Computed values

Ac2TeS2 [P6_3/mmc, no. 194] by DFT-HSE06 -> calculated electronic band gap 3.05 eV
Ga2SnGeTe2 [R3m, no. 160] by DFT-HSE06 -> calculated electronic band gap 0.69 eV
Ba5(AsO4)3F [P63/m] by DFT-HSE06 -> calculated electronic band gap 6.16 eV
Ag7MnV7SiF48 [C2/m, no. 12] by DFT-r2SCAN -> calculated electronic band gap 0.64 eV
M-dysprosium tantalate by DFT-HSE06 (remark: 4f levels left out) -> calculated electronic band gap 5.74 eV
scheelite-type strontium molybdate [I4_1/a, no. 88] by DFT-HSE06 -> calculated electronic band gap 5.25 eV
Eu2Pt2O7 [Fd-3m, no. 227] by DFT-HSE06 -> calculated electronic band gap 2.49 eV
Sr3AsN [Pnma, no. 62] by DFT-HSE06 -> calculated electronic band gap 1.56 eV
ZnO [P31m] by DFT-HSE06 -> calculated electronic band gap 2.41 eV; vs expt.: ZnO (hexagonal): band gap 3.3 eV (4 K, direct)
Cd4SeS3 [Pmn2_1, no. 31] by DD-RSH-CAM with spin-orbit coupling -> calculated electronic band gap 2.56 eV
Mg6GeO8 [Cmcm, no. 63] by DFT-HSE06 -> calculated electronic band gap 5.99 eV
AlTi2N3 [P4/nmm] by DFT-r2SCAN -> calculated electronic band gap 0.00 eV
Zn2BeS3 [Cmc21] by DFT-HSE06 -> calculated electronic band gap 4.07 eV
FeSi22O44(AsO4) [P1] by DFT-HSE06 -> calculated electronic band gap 4.83 eV
Nd3PmPa4O16 [P-4m2, no. 115] by DFT-HSE06 (remark: 4f levels left out) -> calculated electronic band gap 4.39 eV
Mg23HgN16 [P1, no. 1] by r²SCANh -> calculated electronic band gap 2.40 eV
Ga16Al15Ge2As31 [R3m] by r²SCANh -> calculated electronic band gap 0.41 eV
In2As3P3 [R3m, no. 160] by DFT-HSE06 -> calculated electronic band gap 0.00 eV
U4Hf5P10 [P-1, no. 2] by DFT-r2SCAN -> calculated electronic band gap 0.00 eV
TiCu4Po4 [P-43m, no. 215] by DFT-r2SCAN -> calculated electronic band gap 0.89 eV
Li4Ag11Al [I4/mmm, no. 139] by DFT-r2SCAN -> calculated electronic band gap 0.00 eV
Ba2ZnTeO6 [Fm-3m, no. 225] by DD-r²SCANH with spin-orbit coupling -> calculated electronic band gap 3.64 eV; vs expt.: Ba2ZnTeO6 (12-layer polytype, R-3m): band gap 3.52 eV (powder, UV-visible absorption)
YPd4AuHg [Cmmm, no. 65] by DFT-r2SCAN -> calculated electronic band gap 0.00 eV
Hg3In2As4Se12 [P-42c, no. 112] by r²SCAN+rVV10 -> calculated electronic band gap 1.73 eV